In on the Si site (site 1 of 2) in orthorhombic SiAs₂ (1 in 16) was studied in r2SCAN+D3(BJ), where its lattice constant a equals 10.04 Å, its lattice constant b equals 14.98 Å, its lattice constant c equals 3.681 Å, its mean distance from the doped site to its 4 nearest neighbours equals 2.595 Å and its change in volume per atom equals 0.070 %.
Within r²SCAN, monoclinic Sr₂AlGaP₄O₁₆ [#12] is found to have a mean distance from Ga to its 6 nearest neighbours of 1.948 Å and a mean distance from Al to its 6 nearest neighbours of 1.883 Å.
Within r²SCAN, the (110) surface of Ti2MoCu [P4/mmm] (4.5 Å film) is found to have a surface energy of 2.1 J/m2.
Within r²SCAN, Bi substituting for Te (next to 2 Sb and 1 Y) in K2YSbTe4 [P2/m] (1 in 16) is found to have a lattice constant a of 7.834 Å, a lattice constant b of 4.483 Å, a lattice constant c of 8.605 Å, a mean distance from the doped site to its 3 nearest neighbours of 3.077 Å and a change in volume per atom of 0.501 %.
tetragonal Pd₄As(001) surface [#114] (5.7 Å film) was studied in r²SCAN, where its work function equals 4.6 eV.
Hg on the Ga site (site 1 of 3) in monoclinic InGa₃As₄ [#6] (1 in 12) was studied in vdW-DF-cx, where its theoretical gap between filled and empty levels equals 0.000 eV.
In on the Sn site in tetragonal Sr₂HfSnO₆ [#87] (1 in 4) was studied in r²SCAN, where its substitution energy equals 2.7 eV.
orthorhombic Mg₃RhGa₂ [#71] was studied in HSE06 (remark: doubtful: it includes the strain energy of another functional's geometry), where its formation energy equals -0.4 eV/atom.
tetragonal IrCoGa₂(110) surface [#123] (6.3 Å film) was studied in r²SCAN, where its density of states within about 0.2 eV of the Fermi level equals 0.348 states/eV per atom, its spin polarisation near the Fermi level equals 12.21 % and its largest spin moment on one atom equals 1.702 μB.
Within HISS, the (11-20) surface of Hf6CN2 [P-31m] (8.3 Å film) (remark: doubtful: it includes the strain energy of another functional's geometry) is found to have a surface energy of 2.8 J/m2.
Within SOGGA, orthorhombic U₄SbPN₄ [#65] is found to have a formation energy of -1.2 eV/atom.
Co on the Cr site (site 2 of 2) in trigonal TiCrN₂ [#164] (1 in 12) was studied in r²SCAN (remark: not the ground state), where its lattice constant a equals 2.980 Å, its lattice constant c equals 14.46 Å, its mean distance from the doped site to its 6 nearest neighbours equals 2.176 Å and its change in volume per atom equals -0.007 %.
I on the Te site (4-fold site) in rhombohedral Rh₃Te₈ [#148] (1 in 24) was studied in OFR2, where its substitution energy equals 0.6 eV.
Within GGA-PBEsol, tetragonal TiRhCoIn [#119] is found to have a lattice constant a of 4.349 Å and a lattice constant c of 6.131 Å.
Hg on the In site (site 2 of 3) in monoclinic YSc₃In₃N₇ [#8] (1 in 9) was studied in r²SCAN, where its theoretical widest gap near the Fermi level equals 1.797 eV and its theoretical gap between filled and empty levels equals 0.000 eV.
trigonal BaSrPt₂Ga₂(112̄0) surface [#164] (10.9 Å film) was studied in HSE06 (remark: doubtful: it includes the strain energy of another functional's geometry), where its surface energy equals 0.8 J/m2.
AlInN2 [P4/mmm] was studied in r²SCAN, where its bulk modulus equals 221 GPa.
Within r2SCAN-L, Te substituting for P (4-fold site) in Y2Ir4CuP3 [P-4m2] (1 in 12) (remark: doubtful: it includes the strain energy of another functional's geometry) is found to have a substitution energy of 1.5 eV.
rhombohedral MgLaSc₂Pd₄ [#166] was studied in BEEF-vdW, where its theoretical band gap equals 0.0 eV.
orthorhombic MnFeCo₄Pd₂Ni₈ [#69] was studied in GGA-PBEsol, where its density equals 9.607 g/cm³, its mean distance to the nearest neighbour equals 2.462 Å, its lattice constant a equals 7.042 Å, its lattice constant b equals 7.167 Å, its lattice constant c equals 14.10 Å and its mean distance from Fe to its 12 nearest neighbours equals 2.474 Å.
Ga on the Al site (next to 6 Al and 8 Ru) in orthorhombic Ru₃CuAl₄ [#47] (1 in 16) was studied in GGA-PBEsol, where its substitution energy equals 0.7 eV.
Pd on the Pt site (next to 2 Co, 4 Fe, 2 Ni and 4 Pt) in orthorhombic Fe₄Co₂Pt₅Ni₅ [#38] (1 in 10) was studied in GGA-PBEsol, where its density of states within about 0.4 eV of the Fermi level equals 0.863 states/eV per atom, its spin polarisation near the Fermi level equals -48.63 %, its net spin moment of the cell equals 40.35 μB and its largest spin moment on one atom equals 2.994 μB.
Within SG4, α-V₂O₅(100) surface (3.5 Å film) is found to have a theoretical band gap of 2.5 eV. Experiment gives bulk V2O5 (orthorhombic layered (Pmmn)) an optical gap of 2.38 eV (optical reflectance).
monoclinic AlBiS₂ [#13] was studied in r²SCAN, where its formation energy equals -0.9 eV/atom.
A neutral Bi-on-Ag antisite (site 2 of 2) in MgAg6Bi [P-6m2] (24-atom cell, from the pure elements) was studied in r²SCAN (remark: doubtful), where its formation energy equals 0.6 eV.
Within HSE06, rhombohedral La₈SnSb₃Te₄ [#166] is found to have a density of states within about 0.4 eV of the Fermi level of 0.324 states/eV per atom.
Zr3Zn4Se [I4/mcm] was studied in r2SCAN-L, where its density of states within about 0.4 eV of the Fermi level equals 0.502 states/eV per atom.
A freestanding sheet of triclinic As₂OS₂ [#1] (1 layer) was studied in SevenNet-0+D3(BJ) (machine-learned potential), where its cleavage energy equals 0.4 J/m2.
Within HSE06, orthorhombic Pt₅AgZn₆ [#65] is found to have a theoretical band gap of 0.0 eV.
Within HISS, orthorhombic Pb₃S₂Se(100) surface [#71] (8.4 Å film) is found to have an ionization potential of 5.2 eV.
O substituting for F (site 1 of 4) in Au3F8 [P21/c] (6.25% O) was studied in OFR2, where its density of states within about 0.4 eV of the Fermi level equals 0.265 states/eV per atom.
Within r2SCAN+SOC, tetragonal Mg₂Ir₂Si [#127] is found to have a density of states within about 0.2 eV of the Fermi level of 0.450 states/eV per atom.